Hf3S4Se2 (P-3m1) | HSEsol | computed smallest direct gap: 1.678 eV
GaAl6P7 (R3m) | MACE-MPA-0 (machine-learned potential) | shear modulus (Hill average): 43.73 GPa | Young's modulus (Hill average): 113.5 GPa | elastic constant C11: 163.7 GPa | elastic constant C12: 64.85 GPa | elastic constant C13: 52.24 GPa | elastic constant C33: 174.3 GPa
Sn2SiGeS8 (Pmmm) | DFT-PBEsol | density of states within about 0.4 eV of the Fermi level: 0.192 states/eV per atom
BaSb2 (Cmmm) | DFT-PBEsol | computed band gap: 0.00 eV
HfZrO4 (P21), -1.2% biaxial strain in the (001) plane | DFT-PBEsol | lattice constant a: 4.974 Å | lattice constant b: 4.995 Å | lattice constant c: 5.285 Å | density: 8.441 g/cm³ | mean distance to the nearest neighbour: 2.053 Å | shortest distance from Hf to its first shell of neighbours: 2.022 Å
hexagonal Mg2Ni (P6222), at 5 GPa | DFT-r2SCAN | density of states within about 0.4 eV of the Fermi level: 0.445 states/eV per atom
In2ZrN2S2 (P-6m2) | WC | computed band gap: 0.00 eV
HfNbC2 (C2/c) | DFT-PBE | density of states within about 0.4 eV of the Fermi level: 0.288 states/eV per atom | energy relative to the Pmmn order: -4.721 meV/atom
Mo3WS8 (Imm2) | PET-OMAD-S+D3(BJ) (machine-learned potential) | shear modulus (Hill average): 52.07 GPa | Young's modulus (Hill average): 128.9 GPa | Poisson's ratio (Hill average): 0.238
Ta3V (P2/m), under biaxial strain of +1.6% in the (001) plane, other dimensions fixed | PET-OMAD-S (machine-learned potential) | energy relative to the unstrained cell: 9.285 meV/atom | mean in-plane stress, positive in tension: 5.409 GPa
Bi4Se3S3, sheet | HSE06@PBE (remark: doubtful) | electron affinity: 3.49 eV
InGaN2 (P3m1), +3% uniaxial strain parallel to [11-20] | DFT-PBE | volume: 14.1 Å³/atom
AgCuAl2 (R3m) | EAM (force field) (remark: doubtful: it relaxed to a cell whose proportions differ from the given one's by over 8%; without LO-TO splitting) | highest zone-center phonon frequency: 287 cm-1
WSTe (P-3m1) | PBE+D3(BJ) | volume: 20.6 Å³/atom
CuSn5O6, sheet | DFT-PBEsol | mean distance to the nearest neighbour: 2.101 Å | height between the outermost atoms: 2.538 Å | lattice constant a: 3.931 Å | lattice constant b: 10.83 Å | mean distance from the Cu site to its 4 nearest neighbours: 1.926 Å
Li2SrSnS4 (I-42m), external pressure of 2 GPa | DFT-PBEsol (remark: doubtful) | mean electron effective mass: 0.75 m_e
MnCl2 (C2/m), +1.5% shear deformation between [010] and [100] | DFT-r2SCAN | net magnetic moment: 0.00 μB/atom
rhombohedral perovskite LaAlO3, external pressure of 2 GPa | DFT-PBEsol | lattice constant a: 5.335 Å | lattice constant c: 13.00 Å | density: 6.649 g/cm³ | mean distance to the nearest neighbour: 2.010 Å; vs observed: LaAlO3 (R-3c) at ambient pressure: a = 5.386, c = 13.191 Å (diffraction); LaAlO3 (perovskite, R-3c) at ambient pressure: density 6.532 g/cm³ (from unit-cell volume)
MnRu3 (P4/mmm), lattice parameters set to MnFe3 values | DFT-PBE | density of states within about 0.2 eV of the Fermi level: 1.140 states/eV per atom | mean Fermi velocity: 3.488 10⁵ m/s | spin polarisation near the Fermi level: 15.86 % | largest spin moment on one atom: 1.840 μB
SiCO4 (Cmmm), external pressure of 8 GPa | GW (G0W0 from PBE) | computed smallest direct gap: 3.716 eV
In4TeSe2S (Fmm2), -3% (001) biaxial strain | DFT (LDA) | longest distance from Te to its first shell of neighbours: 2.784 Å | strain normal to the (001) plane: 2.382 %
NaNS2 (Imm2) | DFT-PBE | volume: 25.2 Å³/atom
SnHfS4 (P-3m1), lattice parameters set to SnPtS4 values | PBE+D3(BJ) | mean electron effective mass: 0.44 m_e
Si5C3 (Pm), external pressure of 12 GPa | GFN1-xTB (tight binding) | density of states within about 0.2 eV of the Fermi level: 0.232 states/eV per atom
Tl4C3 (R-3m) | DFT (LDA) | formation energy: 1.59 eV/atom
2H-ZnS | DFT-PBE | bulk modulus: 70 GPa; vs observed: bulk modulus 76 GPa (single crystal)
Ru2Cu5Al5 (R3) | DFT-PBE | lattice constant a: 4.685 Å | lattice constant c: 25.76 Å | density: 6.661 g/cm³ | mean distance to the nearest neighbour: 2.540 Å | shortest distance from Ru to its first shell of neighbours: 2.506 Å | longest distance from Ru to its first shell of neighbours: 2.788 Å
SrSnTi2O6 (P4mm) | DFT-r2SCAN | volume: 12.4 Å³/atom
PtIrSi (F-43m) | SevenNet-l3i5 (machine-learned potential) | formation energy: -0.64 eV/atom
ZrMoO4 (P2_1), [001] axis strained by +4.5%, remaining dimensions unchanged | DFT-PBE | density of states within about 0.4 eV of the Fermi level: 0.411 states/eV per atom
Mn2AlB2 MAB phase | DFT-PBEsol | volume: 8.9 Å³/atom; vs observed: volume 9.35 Å³/atom (diffraction)
CuZnSn2O6 (R3) | SevenNet-l3i5 (machine-learned potential) | formation energy: -1.28 eV/atom